compound	space group	case	theory	atomic volume [Å³ per atom]	measured
YRhTe	F-43m	-	SCAN+rVV10	22.4	-
TiZrWN3	P-6	-	r2SCAN+SOC	10.6	-
CuAgGa₂Br₈	C2	-	DFT-LDA	28.0	-
In₃GaTeSe₂S	Cm	-	SevenNet-0+D3(BJ) (machine-learned potential)	28.6	-
CaNi2Si	R-3m	-	rSCAN	16.8	CaNi2Si (P63/mmc): volume 17.16 Å³/atom (diffraction)
Au₂GeSe₃	Cc	-	r2SCAN meta-GGA	25.9	-
NbPd₄	I4/m	-	AM05	14.9	-
KNa2Au3As2	R-3m	-	r2SCAN meta-GGA	24.1	-
Ga₃BP₄	P-4m2	-	DFT-LDA	17.4	-
TaInS₂	P-6m2	+2.4% uniaxial deformation along [0001]	WC	20.8	-
Zr₃Au₂Ga	P4/mmm	-	r2SCAN meta-GGA	19.1	-
Cd₂MgSeTe₂	C2	-	PET-OMAD-S (machine-learned potential)	27.1	-
anti-K2NiF4-type K₄OBr₂	-	-	PET-MAD-S 1.6 (machine-learned potential)	31.4	volume 31.25 Å³/atom (diffraction)
silver oxide (Ag₂O)	Imma	-	PET-OMAD-S (machine-learned potential)	15.8	Ag2O (Pn-3m): volume 17.98 Å³/atom (diffraction)
cadmium metasilicate (CdSiO₃)	R-3	-	r2SCAN+rVV10	10.3	CdSiO3 (P21/c): volume 12.62 Å³/atom (293 K, diffraction)
MgPb₂Sn₂Se₅	Imm2	-	r2SCAN+rVV10+SOC	26.5	-